Calculated properties

At the r2SCAN meta-GGA level, alpha-PbO2-type GeO2 [Pbcn] shows an atomic volume of 9.1 Å3/atom. Experimentally, GeO2 (P42/mnm) has a volume of 9.26 Å³/atom (diffraction).